{"compound": "Cr3C2", "space_group": "Pnma", "method": "revPBE", "volume per atom [A^3/atom]": 9, "experimental value": "volume 8.98 Å³/atom (diffraction)"}
{"compound": "AlB2-type CrB2", "space_group": "P6/mmm", "method": "DFT (r2SCAN)", "C33 [GPa]": 402, "C44 [GPa]": 147, "C66 [GPa]": 264, "experimental value": "C33 343.3 GPa (single crystal, 300 K, rectangular parallelepiped resonance), C44 143.1 GPa (single crystal, 300 K, rectangular parallelepiped resonance), C66 233.2 GPa (single crystal, 300 K, rectangular parallelepiped resonance)"}
{"compound": "Cs2AgSbCl6 double perovskite", "method": "rev-vdW-DF2", "lattice constant a [Å]": 10.668, "experimental value": "a = 10.713 Å (powder X-ray diffraction)"}
{"compound": "chalcopyrite AgFeSe2", "method": "AM05", "site-resolved spin magnetic moment of Fe [Bohr magnetons]": 2.94}